First-principles data

When CoPd [P4/mmm] (+2% biaxial strain in the (001) plane) is calculated with vdW-DF, the total magnetic moment per atom is 1.10 Bohr magnetons per atom. Measurements on unstrained CoPd (Fm-3m) find a saturation moment per atom of 1.16 μB (extrapolated to 0 K and infinite field, magnetic induction).
When InSn [Pm-3m] is calculated with DFT (PBE), the atomic volume is 28.4 Å^3/atom.
We ran DFT (PBE) on Nb2S5 [No. 65] (remark: without LO-TO splitting) and found that its highest phonon wavenumber at q = 0 (without LO–TO splitting) is 375 cm-1.
We ran DFT (PBEsol) on GaAl2N2As [No. 156] and found that its formation energy per atom is -0.67 eV/atom.
We ran DFT (PBEsol) on ordered PbZr0.5Ti0.5O3 [No. 25] (+1% biaxial strain in the (100) plane) and found that its lattice constant a is 3.973 Å, its b-axis length is 8.014 Å, its unit-cell edge length c is 4.307 Å, its ρ_calc is 7.865 g/cm³, its average distance from each atom to its closest neighbor is 2.034 Å and its shortest O–neighbor distance in the first coordination shell is 1.760 Å.
We ran DFT (PBEsol) on VSi5C6 [No. 156] (no spin) and found that its lattice constant a is 3.085 Å, its unit-cell edge length c is 15.35 Å, its ρ_calc is 3.457 g/cm³ and its average distance from each atom to its closest neighbor is 1.892 Å.
We ran DFT (PBEsol) on HfZr2NbO8 [Cm] and found that its atomic volume is 13.8 Å^3/atom.
We ran SevenNet-l3i5+D3(BJ) (machine-learned potential) on Zn2HfSnO6 [R3] (+1% uniaxial strain along [11-20]) and found that its E_strain is 0.729 meV/atom and its tension-positive uniaxial stress is 2.027 GPa.
We ran r²SCAN+rVV10 on ScMnCo [No. 38] and found that its density of states N(E) averaged over approximately EF ± 0.4 eV is 0.823 states/eV per atom, its near-EF spin polarization is -12.26 % and its largest single-site spin moment (m_max) is 2.930 Bohr magnetons.
When Zr3VC4 [Pm-3m] (-1% biaxial strain in the (110) plane) is calculated with DFT (PBEsol), the density of states N(E) averaged over approximately EF ± 0.2 eV is 0.333 states/eV per atom, the E_strain is 4.163 meV/atom and the mean in-plane stress (negative in compression) is -5.517 GPa.
We ran revTPSS on ScAg2 [No. 139] (on the lattice of ScCu2) and found that its density of states N(E) averaged over approximately EF ± 0.2 eV is 0.321 states/eV per atom and its ⟨vF⟩ is 5.710 10⁵ m/s.
We ran DFT (PBEsol) on In2AlP3 [No. 119] and found that its lattice constant a is 4.057 Å, its unit-cell edge length c is 17.21 Å, its ρ_calc is 4.099 g/cm³ and its average distance from each atom to its closest neighbor is 2.461 Å.
When Cd4Zn2SSe5 [No. 156] (-1.5% biaxial strain in the (0001) plane, other dimensions held) is calculated with LAK, the electron effective mass m* is 0.14 mₑ.
We ran optB88-vdW on inverse perovskite Ca3PbO and found that its atomic volume is 22.5 Å^3/atom. As measured, it has a volume of 22.77 Å³/atom (diffraction).
We ran r2SCAN meta-GGA on Nb3HfO8 [No. 65] and found that its atomic volume is 12.1 Å^3/atom.
When ordered Hf0.4Zr0.2Ti0.4N [No. 8] (-2.4% biaxial strain in the (010) plane) is calculated with PET-OMat-S (machine-learned potential), the E_strain is 24.54 meV/atom and the mean in-plane stress (negative in compression) is -15.78 GPa.